Calculated properties

Compound, Space group, System, Functional, Remark, Result, measured
Rb2CaZnF6, Fm-3m, -, BEEF-vdW, -, conduction-band effective mass 0.56 mₑ, -
MgSnN2, I-42d, -, DSH, -, computed lowest direct band-gap energy E_dir 2.453 eV, "MgSnN2 (alloy, Fm-3m): band gap = 2.3 eV"
WMoPt4, P4/mmm, -, HSE06, -, formation enthalpy -0.3 eV atom⁻¹, -
ordered PbS0.2Se0.2Te0.6, "R3m, No. 160", -, PBEsol, -, conduction-band effective mass 0.12 mₑ, -
Cl6KV, "F-43m, No. 216", -, EV93, -, computed lowest direct band-gap energy E_dir 1.024 eV, -
Ba2CaO6W, "C2/m, No. 12", -, rev-vdW-DF2, -, volume per atom 15 Å3/atom, Ba2CaO6W (I4/m): volume = 14.81 Å³/atom (diffraction)
beta-MnNi, -, "+4.5% uniaxial strain along [111], other dimensions held", HSE06, -, net spin moment 2.5 μB/atom, -
AgCu5, "Pmmm, No. 47", -, MACE-MPA-0 (machine-learned potential), -, volume per atom 13 Å3/atom, -
InLaLi2O4, "I-42m, No. 121", -, HSEsol, -, compression modulus 102 GPa, -
Zn2AsBr, I-42d, -, RS-DDH, -, computed lowest direct band-gap energy E_dir 2.348 eV, -
Al5AsSb4, Imm2, at 0.5 GPa, PBEsol, -, "wavenumber of the lowest-lying optical phonon at the Brillouin zone centre (negative if imaginary) 53.22 cm^-1; directionally averaged lattice thermal conductivity κL at 300 K 24.72 W/mK; mean phonon thermal conductivity κph at 300 K, excluding phonon-isotope scattering 25.05 W/mK", -
H2SeZr, "R3m, No. 160", on the lattice of ZrSH2, HSE06, -, computed energy band gap 0.8 eV, -
InS3Sb, "P2_1/m, No. 11", -, MGGAC, -, computed energy band gap 1.3 eV, -
ordered Hf0.5Zr0.5Se1.5Te0.5, "P3m1, No. 156", -, HSE06, doubtful: it includes the strain energy of another functional's geometry, formation enthalpy -1.4 eV atom⁻¹, -
ordered SrCd2Al0.5In0.5Si, "C2, No. 5", -, r2SCAN, -, "mass density 5.719 g/cm3; avg. NN distance rNN 2.814 Å; lattice parameter along the a axis 6.356 Å; lattice parameter b 11.86 Å; unit-cell edge length c 6.342 Å; ∠(a, c) of the conventional cell 92.29 degrees", -
LiPt2Ru, "P4/mmm, No. 123", on the lattice of RuPt2Au, HISS, -, density of states within about 0.2 eV of the Fermi energy 0.574 states/eV per atom; average vF 5.377 10⁵ m/s, -
InLiS2, "P-4m2, No. 115", -, PBEsol, -, θD from elastic constants 261.7 K, -
Al4AsN2P, "I-42m, No. 121", -, PET-OMAD-S (machine-learned potential), -, volume per atom 15 Å3/atom, -
PdPtTa2, "Cmmm, No. 65", "+1.5% biaxial strain in the (001) plane, other dimensions held", r2SCAN, -, density of states within about 0.2 eV of the Fermi energy 0.617 states/eV per atom; average vF 5.561 10⁵ m/s; average in-plane stress (σxx + σyy)/2 (tensile > 0) 8.191 GPa, -
NaLiNb2S4, P-3m1, -, LDA, -, conduction-band effective mass 0.55 mₑ, -
Al2CTi6, "P4/mmm, No. 123", -, r2SCAN, -, density of states within about 0.2 eV of the Fermi energy 0.903 states/eV per atom, -
IrNiPtZr, "Pmmm, No. 47", -, MACE-MPA-0 (machine-learned potential), -, Hill shear modulus 117.2 GPa; VRH Young's modulus 299.5 GPa; ν_VRH 0.278; polycrystalline longitudinal elastic wave velocity vl 5.123 km s⁻¹; polycrystalline shear wave velocity 2.841 km s⁻¹; θD from elastic constants 379.0 K, -
ordered Zn0.5Cd0.5AlCl4, "P1, No. 1", -, rVV10, -, volume per atom 26 Å3/atom, -
MgZnPtO4, Imma, -, r2SCAN, -, ε∞ (isotropic average) 4.882; n∞ (orientational average) 2.209, -
AlC2Mo2V, "P6_3/mmc, No. 194", on the lattice of TiMo2AlC2, r2SCAN-L, -, density of states within about 0.4 eV of the Fermi energy 0.669 states/eV per atom, -
TaZr2TiN4, Cmmm, -, HSE06, -, formation enthalpy -1.6 eV atom⁻¹, -
ordered GaP0.6Sb0.4, "R3m, No. 160", -0.8% uniaxial strain along [11-20], PBEsol, without LO-TO splitting, top zone-centre optical mode 356 cm^-1, -
white tin (Sn), -, -3.6% uniaxial strain along [100], r2SCAN, without LO-TO splitting, top zone-centre optical mode 126 cm^-1, "Sn (β-Sn, I41/amd): highest zone-centre phonon = 126.6 cm⁻¹ (Γ5 mode, zero-pressure value of fit to pressure data, Raman spectroscopy)"
Al3Ge2La3Rh, "P-62m, No. 189", -, HISS+SOC, -, computed energy band gap 0.0 eV, -
ordered Ga0.25Al0.75P0.5Sb0.5, "R3m, No. 160", +3.6% shear strain between [11-20] and [1-100], HSE06, -, computed lowest direct band-gap energy E_dir 0.389 eV; E_strained − E_unstrained 4.368 meV/atom; τ 1.585 GPa, -
Al8CoFeTi2, "I4/mmm, No. 139", -, PET-OMat-S (machine-learned potential), -, wavenumber of the lowest-lying optical phonon at the Brillouin zone centre (negative if imaginary) 142.9 cm^-1, -
GeSbSe3, "R-3, No. 148", on the lattice of SiSbSe3, r2SCAN+D3(BJ), without LO-TO splitting, top zone-centre optical mode 322 cm^-1, -